Crystal  Space group  System  Theory  Remark  Result  experimental value
monoclinic Rb₂KCrO₃ (rubidium potassium chromium oxide)  P2₁/c, monoclinic  -  PBE+U  -  lattice constant a 6.972 Å; lattice constant b 11.76 Å; lattice constant c 7.147 Å; β of the conventional cell 99.20 °  -
tetragonal Sr₃FeTeO₇  I4mm, tetragonal  -  GGA-PBE  -  largest spin moment on one atom 3.653 μB  -
cubic intermetallic LiMgPtSn  F4̄3m, cubic  -  MACE-MPA-0 (machine-learned potential)  -  volume 17.1 Å³/atom  volume = 16.36 Å³/atom (diffraction)
rhombohedral MgRhP₂ (magnesium rhodium phosphide)  R3m, rhombohedral  -  revPBE  doubtful: it includes the strain energy of another functional's geometry  formation energy -0.16 eV/atom  -
rhombohedral Li₂Mn₃GaO₈ (lithium manganese gallium oxide)  R3̄m, rhombohedral  -  LDA+U  -  density of states within about 0.4 eV of the Fermi level 0.223 states/eV per atom; spin polarisation near the Fermi level 99.98 %; largest spin moment on one atom 3.350 μB  -
trigonal Cu₂ScGaO₄ (copper scandium gallium oxide)  P3̄m1, trigonal  -  GGA-PBE  without LO-TO splitting  highest zone-center phonon 713 cm-1  -
hexagonal intermetallic Sc₅Ru₃  P6₃/mcm, hexagonal  -  GGA-PBE  -  volume 19.1 Å³/atom  -
tetragonal Cs₂AuAsI₆  P4/mmm, tetragonal  -  GGA-PBEsol  -  density of states within about 0.2 eV of the Fermi level 0.276 states/eV per atom  -
ZnIn2S2Se2  Cmm2  -  SevenNet-0+D3(BJ) (machine-learned potential)  -  formation energy -0.65 eV/atom  -
CoCu3Al5  P2/m  -  r²SCAN  -  magnetic moment 0.17 μB/atom  -
GaSe (gallium(II) selenide)  -  nanosheet  LDA  -  lowest optical phonon at the zone centre (negative if imaginary) 51.11 cm⁻¹  -
monoclinic ordered Ga₀.₈Al₀.₂P  Cm, monoclinic  -  GFN1-xTB (tight binding)  without LO-TO splitting  highest zone-center phonon 383 cm-1  -
cubic intermetallic CuGaAl  F4̄3m, cubic  -  r²SCAN  without LO-TO splitting  highest zone-center phonon 267 cm-1  -
B1 indium(III) nitride  -  -  r²SCAN  -  volume 12.7 Å³/atom  InN (P63mc): volume = 15.39 Å³/atom (diffraction)
Ca2BiNbO6  I4/m  on the lattice of Sr2BiNbO6  GGA-PBEsol  -  electron effective mass 0.62 m_e  -
monoclinic BaTiO₂S  Pm, monoclinic  -  GGA-PBE  -  hole mass (harmonic mean over directions) 0.753 m_e; shear modulus (Hill average) 28.47 GPa; Young's modulus (Hill average) 72.66 GPa; Poisson's ratio (Hill average) 0.276; longitudinal speed of sound in a polycrystal 4.542 km/s  -
tetragonal Ga₃As₂Sb  I4̄m2, tetragonal  -  r²SCAN  -  calculated band gap 0.50 eV  -
cubic AuPd₂Ge (gold palladium germanide)  Fm3̄m, cubic  -  GGA-PBE  -  density of states within about 0.2 eV of the Fermi level 0.603 states/eV per atom; mean Fermi velocity 5.793 10⁵ m/s  -
Sr2TlAsI2  P-6m2  +2.25% biaxial strain in the (0001) plane  GGA-PBE  -  energy relative to the unstrained cell 5.404 meV/atom; mean in-plane stress, positive in tension 1.005 GPa  -
Mg2SnGeO4  Cm  -  PBE0@PBE  -  calculated band gap 3.56 eV  -
Sn3Ge2SiN8  Pm  +2% biaxial strain in the (001) plane  r²SCAN  -  longest distance from N to its first shell of neighbours 2.103 Å; strain normal to the (001) plane -1.961 %  -
trigonal SnSi₇C₄Ge₄  P3m1, trigonal  under biaxial strain of +0.8% in the (0001) plane  PET-OMat-S (machine-learned potential)  -  energy relative to the unstrained cell 1.125 meV/atom; mean in-plane stress, positive in tension 1.383 GPa  -
orthorhombic ordered Ge₀.₅Si₀.₅O₂  Cmmm, orthorhombic  in the SnSiO₄ lattice  GGA-PBEsol  -  calculated band gap 1.09 eV  -
tetragonal Ba₂Mn₂Sb₃Bi  I4mm, tetragonal  -  GGA-PBE  -  formation energy -0.48 eV/atom  -
tetragonal intermetallic MnNi₂Cu₂  I4/mmm, tetragonal  -  GGA-PBEsol  -  density of states within about 0.2 eV of the Fermi level 1.183 states/eV per atom; spin polarisation near the Fermi level -49.40 %; largest spin moment on one atom 2.734 μB  -
Mg2PbZrO6  Fm-3m  -  MACE-MPA-0 (machine-learned potential)  -  volume 14.4 Å³/atom  -
BiSbS3  -  sheet  GGA-PBEsol  -  calculated smallest direct gap 1.165 eV  -
CdHgSTe  P4/mmm  -  r2SCAN+SOC  -  density of states within about 0.2 eV of the Fermi level 0.212 states/eV per atom  -
tetragonal CaAl₂TiO₆ (calcium aluminum titanium oxide)  P4/mmm, tetragonal  -  SCAN  -  calculated smallest direct gap 1.015 eV  -
hcp copper  -  -  LDA  without LO-TO splitting  highest zone-center phonon 274 cm-1  -
monoclinic Mg₄Zn₃O₇ (magnesium zinc oxide)  Cm, monoclinic  uniaxial [001] strain of +3%, laterally clamped  LDA  -  calculated smallest direct gap 2.462 eV  -
trigonal NiAs₂O₆  P3̄1m, trigonal  under biaxial strain of +1% in the (0001) plane  MACE-MPA-0 (machine-learned potential)  -  energy relative to the unstrained cell 2.809 meV/atom; mean in-plane stress, positive in tension 4.310 GPa  -